DFT results

At the HSE06 level, a (11-20)-oriented surface of yttrium silver selenide (YAgSe2) (P-3m1) (film thickness 12.1 Å) shows an ionization energy of 5.87 eV. According to r2SCAN, a RbHgF2Br(110) slab (P21/m) (film thickness 3.9 Å) has a computed smallest direct gap of 3.502 eV. At the HISS level, the (100) surface of Sc2Se3 (P21/m) (13.0 Å film) (remark: doubtful: it includes the strain energy of another functional's geometry) shows a surface energy of 0.69 J/m2. According to PBEsol, Ti4NbCN4 (I4/mmm) has a density of states within about 0.4 eV of the Fermi level of 0.407 states/eV per atom. According to LDA, molybdenum on the tungsten site (Mo_{W}) in Nb-W-Mn compound NbWMn4 (F-43m) (1-in-4 replacement) (remark: doubtful: it includes the strain energy of another functional's geometry) has a substitution energy of 0.04 eV. At the HSE06 level, neutral tin on the copper site (Sn_{Cu}) in Cu-Zn-Sn compound Cu4Zn8Sn (C2/m) (pure-element reservoirs, 26-atom supercell) (remark: doubtful: it includes the strain energy of another functional's geometry) shows a defect formation energy of 2.09 eV. At the DD-RSH-CAM level, the neutral sulfur vacancy (V_{S}) (next to 4 Cd) in cadmium zinc sulfide (CdZnS2) (F-43m) (cell size N_atoms = 32) shows a computed widest gap near the Fermi level of 2.848 eV and a computed gap between filled and empty levels of 2.848 eV. At the HSE06 level, neutral arsenic on the boron site (As_{B}) (site 1 of 2) in In2B2PAs3 (Cm) (cell size N_atoms = 32) shows a computed widest gap near the Fermi level of 0.324 eV and a computed gap between filled and empty levels of 0.324 eV. According to PBEsol+DMFT, a sheet of CdCl2-type CoCl2 (R-3m) (1 layer) has a computed band gap of 4.43 eV. When CoCl2 (R-3m) is measured, the band gap is 3.9 eV (film, 1 layer, scanning tunnelling spectroscopy at low temperature). According to PBEsol, a (11-20)-oriented surface of Ru-Ni-Cu compound RuNi2Cu (P-6m2) (film thickness 5.1 Å) has a net moment of 0.26 μB/atom. At the LDA level, a sheet of tantalum tungsten selenide (Ta4WSe10) (Cm) (number of layers: 1) shows a work function of 5.54 eV. According to PBEsol, niobium on the tantalum site (Nb_{Ta}) in tantalum tungsten carbide (Ta2W3C5) (P-6m2) (Nb doping level: 12.5%) has a density of states within about 0.4 eV of the Fermi level of 0.415 states/eV per atom.